DFT results

| Crystal | Symmetry | System | experimental value | Theory | Remark | Volume per atom [Å^3/atom] |
|---|---|---|---|---|---|---|
| tetragonal PtPdB<sub>2</sub> | I-4m2 | at a pressure of 4.5 GPa | - | r²SCAN+SOC | - | 13.2 |
| FePt2Mn | C2/m | - | - | HISS | doubtful: the cell isn't fully relaxed | 15.0 |
| cubic PdHfBa<sub>2</sub>O<sub>6</sub> | Fm-3m | - | - | DFT-r2SCAN | - | 13.6 |
| tetragonal GaInNa<sub>2</sub>S<sub>4</sub> | I-4 | - | - | MS-PBEl | - | 25.7 |
| tetragonal AgPdY<sub>2</sub> | P4/mmm | -2% isotropic strain within the (110) plane | - | DFT-HSE06 | - | 22.4 |
| rhombohedral Sb<sub>3</sub>Se<sub>2</sub> | R-3m | - | - | PET-OMAD-S (machine-learned potential) | - | 26.8 |
| MgCdHgCuO4 | Cm | - | - | DFT-r2SCAN | - | 13.4 |
| PdNi2AgSn2 | Cmmm | +2.4% biaxial strain in the (100) plane | - | AM05 | - | 17.8 |
| tetragonal AuZnCa<sub>2</sub>N | P4/mmm | - | - | DFT (LDA) | - | 17.8 |
| orthorhombic RhB<sub>2</sub> | Pmmn | - | - | DFT-r2SCAN | - | 9.2 |
| orthorhombic AuY | Cmcm | - | AuY (Pm-3m): volume 22.54 Å³/atom (diffraction) | DFT (LDA) | - | 22.4 |
| monoclinic CdMgPd<sub>4</sub>Pt<sub>4</sub> | C2/m | - | - | DFT-HSE06 | - | 15.5 |